Al8CuAg3 in C222, #21, -0.8% (001) biaxial strain; DFT (PBE); cell volume per atom: 17 Å3/atom
SnHfS2Se2, isolated sheet, in-plane εxx = εyy = -0.8%; DFT (PBEsol); average nearest-neighbor distance: 2.592 angstrom; vertical distance between the top and bottom atoms: 3.254 angstrom; d_min(Hf–first shell): 2.532 angstrom; first-shell Hf bond distance (max.): 2.703 angstrom
zinc-blende ZnS, at 1.5 GPa; SevenNet-l3i5 (machine-learned potential); cell volume per atom: 20 Å3/atom [experiment: ZnS (F-43m) at ambient pressure: volume 19.84 Å³/atom (diffraction)]
Ca4SbAs in I4mm, #107; MACE-MPA-0 (machine-learned potential); incompressibility: 33 GPa
H2Cd2SiO5 in Imm2, #44; MACE-MPA-0 (machine-learned potential); lowest zone-center optical phonon frequency (negative if imaginary): -112.4 cm-1
MnKSi2O6 in C2/c, #15; PBE+U; net spin moment: 0.4 Bohr magnetons per atom
CuTa in P6_3/mmc, #194; DFT (PBE); calculated band gap: 0.0 eV
SnHgN2 in R3m, #160, -2.4% uniaxial deformation along [11-20]; PET-MAD-S 1.6 (machine-learned potential); energy difference ΔE with respect to the unstrained lattice: 2.446 meV/atom; uniaxial stress σ (positive in tension): -2.110 GPa
Cu2NF in P-4m2, #115, +1.2% uniaxial deformation along [110]; SevenNet-0 (machine-learned potential); cell volume per atom: 12 Å3/atom
GaSc6YN8 in Pmm2, #25; DFT (PBE) (remark: doubtful: the gap is so narrow that the bands may be inverted); harmonic average of the effective mass of holes over crystal directions: 0.355 mₑ
PbGe in F-43m, #216, +1.5% (110) biaxial strain; PET-OMat-S (machine-learned potential); cell volume per atom: 34 Å3/atom
CaSc2ZrO6 in P4/mmm; SevenNet-0+D3(BJ) (machine-learned potential); lowest zone-center optical phonon frequency (negative if imaginary): -292.7 cm-1
4H-carborundum, -1.5% (10-10) biaxial strain; PET-MAD-S 1.6+D3(BJ) (machine-learned potential); energy difference ΔE with respect to the unstrained lattice: 7.754 meV/atom; ⟨σ∥⟩ (tension positive): -8.172 GPa
ZrHfN2 in P4/mmm, #123; r2SCAN meta-GGA; cell volume per atom: 12 Å3/atom
CdI2-type platinum(IV) selenide, at 2 GPa; DFT-LDA; lowest zone-center optical phonon frequency (negative if imaginary): 166.3 cm-1
AlB2P2Sb in P3m1, #156; B3LYP; calculated Eg (direct): 1.789 eV